1. hafnium dioxide (100) surface (P42/nmc), 3.6 Å slab: HSE06@PBE calculated direct band gap 5.726 eV; vs measured: bulk HfO2 (monoclinic, P21/c): smallest direct gap = 5.61 eV (powder, 300 K, diffuse reflectance)
2. Mg2CdO3 (C2/m): r2SCAN meta-GGA calculated direct band gap 3.002 eV
3. ScTaN2O (Cmmm): MACE-MPA-0+D3(BJ) (machine-learned potential) bulk modulus B 138 GPa
4. rock salt sodium bromide: LDA+SOC calculated bandgap 3.54 eV; vs measured: band gap = 7.5 eV (NaCl structure)
5. Ti2Pd3 (001) surface (Cmcm), 6.9 Å slab: r2SCAN meta-GGA mean density of states in a window of roughly ±0.2 eV centred on E_F 0.931 states/eV per atom
6. PdSe2 (Pa-3): DFT (PBE) V/N 20.5 Å3/atom; vs measured: PdSe2 (Pbca): volume = 21.20 Å³/atom (diffraction)
7. Ni3Al4 (001) surface (C2/m), 4.6 Å slab: r2SCAN meta-GGA (remark: doubtful) mean density of states in a window of roughly ±0.2 eV centred on E_F 0.606 states/eV per atom
8. In5GaAs2PSb3 (Pm): PBE+D4 (remark: doubtful: it includes the strain energy of another functional's geometry) ΔE_mix vs. Pm In5GaAs3Sb3 and Pm In5GaP3Sb3 -1.381 meV per atom